Formula	Symmetry	Case	Theory	Remark	Result	experimental value
tetragonal La2CoCuSb4	P-4m2	under biaxial strain of +1.5% in the (001) plane, other dimensions fixed	DFT (PBEsol)	doubtful	largest spin moment on one atom 0.593 μB	-
orthorhombic ZrNbMn	Imma	-	r²SCAN+rVV10	-	density of states within about 0.2 eV of the Fermi level 0.820 states/eV per atom; spin polarisation near the Fermi level -8.18 %; largest spin moment on one atom 2.317 μB	-
monoclinic LaYTa2O8	C2	-	DFT (PBEsol)	-	hole mass (harmonic mean over directions) 2.101 m_e	-
hexagonal NbCo6Ge4Si2	P-6m2	-	DFT (PBEsol)	-	volume 12 Å³ per atom	-
CuPt-ordered GaAlAs2	-	-	DFT (PBEsol)	-	lowest optical phonon at the zone centre (negative if imaginary) 63.16 cm⁻¹	-
orthorhombic Mn2Fe3Pt3	Pmm2	-	r2SCAN meta-GGA	doubtful: it includes the strain energy of another functional's geometry	energy of formation -0.1 eV per atom	-
orthorhombic Pb2AlNbO6	Pmm2	-	PET-MAD-S 1.6 (machine-learned potential)	-	volume 12 Å³ per atom	-
hexagonal CsLaO2	P63/mmc	-	DFT (PBEsol)	-	hole mass (harmonic mean over directions) 1.512 m_e	-
MnCoPt6	P4/mmm	-	DFT-LDA	-	calculated band gap 0.0 eV	-
orthorhombic LaMnSi2	Cmcm	+3.6% (100) biaxial strain	LAK	-	net moment 0.8 μB per atom	LaMnSi2 (Cmcm): net moment 0.45 μB/atom (extrapolated to infinite field, at 4.2 K, by magnetic measurements, on a polycrystal)
cubic Ag2O	Pn-3m	[110] axis strained uniaxially by +1.5%	DFT (PBEsol)	without LO-TO splitting	top optical phonon 571 cm⁻¹	unstrained Ag2O (Pn-3m): highest zone-centre phonon 540 cm⁻¹ (powder, 300 K, far-infrared absorption)
orthorhombic MgZnSnO4	Imma	at 3 GPa	HSE06@PBE	-	calculated smallest direct gap 3.429 eV	-
tetragonal Mg5Cd3S8	P-4	-	HSE06 hybrid DFT	-	calculated band gap 3.6 eV	-
tetragonal Pb4SSe3	I4/mmm	-	DFT (PBEsol)	-	energy of formation -0.5 eV per atom	-
orthorhombic KLaTi2O6	Amm2	+1.12% shear deformation between [100] and [001]	DFT (PBE)	-	energy relative to the unstrained cell 0.399 meV/atom; shear stress 0.950 GPa	-
monoclinic Hf2GeSiO8	C2/m	-	SevenNet-0 (machine-learned potential)	-	bulk modulus 227 GPa	-
GaAs	-	+1.5% (001) biaxial strain	SevenNet-0 (machine-learned potential)	-	lowest optical phonon at the zone centre (negative if imaginary) 212.7 cm⁻¹	-
VNbO4	I-4m2	no spin	DFT (PBE)	-	density of states within about 0.4 eV of the Fermi level 0.462 states/eV per atom	-
orthorhombic SiO2	C2221	-	rSCAN	-	calculated smallest direct gap 6.248 eV	SiO2 (P42/mnm): optical gap 8.75 eV (single crystal, 290 K, optical absorption threshold)
monoclinic WMo3N2	C2/m	-1% (010) biaxial strain	r2SCAN meta-GGA	-	longest distance from N to its first shell of neighbours 2.136 Å; strain normal to the (010) plane 0.645 %	-
tetragonal LaGdCuO4	I4mm	-1.5% (001) biaxial strain	DFT (PBE)	-	volume 14 Å³ per atom	-
orthorhombic KO3Cl	Pnma	-	r2SCAN meta-GGA	-	lattice constant a 13.09 Å; lattice constant b 5.563 Å; lattice constant c 4.634 Å; density 2.413 g/cm³; mean distance to the nearest neighbour 1.750 Å; shortest distance from Cl to its first shell of neighbours 1.489 Å	a = 13.368, b = 5.582, c = 4.65 Å (296 K, diffraction, on the paper's own axes); KO3Cl (P21/m): density 2.32 g/cm³ (298 K)
orthorhombic Cd3SeTe2	Imm2	-0.75% (010) biaxial strain	bond-order (force field)	-	energy relative to the unstrained cell 0.844 meV/atom; mean in-plane stress, positive in tension -0.533 GPa	-
rhombohedral Al2AsSb	R3m	+1.6% (0001) biaxial strain	PET-OMat-S+D3(BJ) (machine-learned potential)	-	volume 26 Å³ per atom	-
hcp Ni	P63/mmc	-	DFT (PBE)	without LO-TO splitting	top optical phonon 285 cm⁻¹	-
hexagonal Si	P63/mmc	-	DFT (PBE)	doubtful	mean Fermi velocity 14.22 10⁵ m/s	-
trigonal La2O2Se	P-3m1	+1% (10-10) biaxial strain	DFT (PBEsol)	-	hole mass (harmonic mean over directions) 0.918 m_e; energy relative to the unstrained cell 1.950 meV/atom; mean in-plane stress, positive in tension 1.629 GPa	-
hexagonal MgCd2S3	P63mc	+2% (10-10) biaxial strain	r2SCAN meta-GGA	-	energy relative to the unstrained cell 4.697 meV/atom; mean in-plane stress, positive in tension 1.642 GPa	-
Pb4SSeTe2	Pmm2	+1.6% biaxial strain in the (001) plane, other dimensions held	PET-MAD-S 1.6 (machine-learned potential)	-	energy relative to the unstrained cell 4.739 meV/atom; mean in-plane stress, positive in tension 1.440 GPa	-
CuCl	Fm-3m	-	optB88-vdW	-	energy of formation -0.4 eV per atom	CuCl (zincblende, F-43m): formation enthalpy -134.7 kJ/mol (298 K)
orthorhombic CsCu2Br3	Cmcm	-	DFT (PBEsol)	-	lowest optical phonon at the zone centre (negative if imaginary) 19.47 cm⁻¹; mean electronic relative permittivity 3.943; long-wavelength refractive index (mean over directions) 1.986	-
FeNi7Ge4O16	P-1	-	PBE+U	-	net moment 0.1 μB per atom	-